compound	space group	method	volume [Å³ per atom]	experimental value
monoclinic Ba2SrIn2	C2/m, No. 12	r2SCAN	40.1	-
monoclinic Y3RuBr3	P21/m, No. 11	r2SCAN+rVV10	28.1	-
tetragonal YSc2CBi	P4/mmm, No. 123	r2SCAN	20.6	-
rhombohedral K3Nd3PaS8	R-3m, No. 166	r2SCAN+rVV10	29.1	-
monoclinic Ca3Sc2NpN6	C2/m, No. 12	r2SCAN	13.4	-
monoclinic RbNa3Au2Sb2	Pm, No. 6	r2SCAN+rVV10	28.3	-
tetragonal FeRh3Ir12	P4/mmm, No. 123	r2SCAN	14.0	-
monoclinic Ba2SrSnSe4	P2/m, No. 10	r2SCAN+rVV10	32.4	-
tetragonal Ni2Pt9In	P4/mmm, No. 123	r2SCAN	14.9	-
orthorhombic AgAu14Ga	Amm2, No. 38	r2SCAN	17.4	-
LaMg2Zn2Ga2	R-3m	r2SCAN	20.5	-
triclinic TlIBr3	P-1, No. 2	r2SCAN+rVV10	33.7	-
Zr3Ti2	C2/c	r2SCAN	21.0	-
Na4CuTeO6	C2/c	r2SCAN+U	11.8	-
Bi2FeTiO6	Pm	r2SCAN+U	14.1	-
triclinic Pd7Au3In	P1, No. 1	r2SCAN	16.0	-
rhombohedral KAsF6	R-3m, No. 166	r2SCAN	14.0	volume = 14.11 Å³/atom (diffraction)
tetragonal Pd7SnGe2	I4/mmm, No. 139	r2SCAN	16.2	-
Y8CSe3S4	R-3m	r2SCAN	21.8	-
triclinic C22H14O	P-1, No. 2	r2SCAN+rVV10	9.7	-
orthorhombic RbLuHgTe3	Cmcm, No. 63	r2SCAN+rVV10	34.1	-
RbTl3Cr2Cl9	P-3m1	r2SCAN+U+rVV10	28.9	-
BPSe4	I-4	r2SCAN	23.2	-
monoclinic NaTmGe2O6	C2/c, No. 15	r2SCAN	13.3	-